Within optPBE-vdW, tetragonal CuTa8 (space group #139) is found to have a volume of 17.8 Å³ per atom. tetragonal AgAu2In (space group #119) was studied in WC, where its volume equals 18.1 Å³ per atom. Within PBEsol, ferroelectric LiNbO3 (space group R3c) (+2% biaxial strain in the (0001) plane) is found to have a volume of 10.8 Å³ per atom. In experiments on unstrained LiNbO3 (R3c), the volume is 10.63 Å³/atom (293 K, diffraction). hexagonal PSn2Ti3Zr3 (space group #189) was studied in PET-OMat-S (machine-learned potential), where its volume equals 19.5 Å³ per atom. Within HSE03, orthorhombic AgIrNbPt (space group #47) is found to have a volume of 15.7 Å³ per atom. cubic BaLaZn4 (space group #216) was studied in LAK, where its volume equals 24.6 Å³ per atom. Within PET-OMAD-S (machine-learned potential), orthorhombic CdMgS2 (space group #59) is found to have a volume of 18.6 Å³ per atom. Within HSE06+D3(BJ), tetragonal Nb3Te2 (space group #139) (biaxially strained by -2% in the (001) plane) is found to have a volume of 20.0 Å³ per atom. Within PBEsol, tetragonal MoNZr (space group #129) (under 16 GPa) is found to have a volume of 12.5 Å³ per atom. Within HSE06, hexagonal FeGeN2 (space group #194) is found to have a volume of 10.3 Å³ per atom. Within rVV10, monoclinic Bi4Cl4OSSe2 (space group #8) ([001] axis strained uniaxially by +4.5%) is found to have a volume of 27.5 Å³ per atom. monoclinic S2Sn5Te3 (space group #8) was studied in r2SCAN, where its volume equals 29.4 Å³ per atom.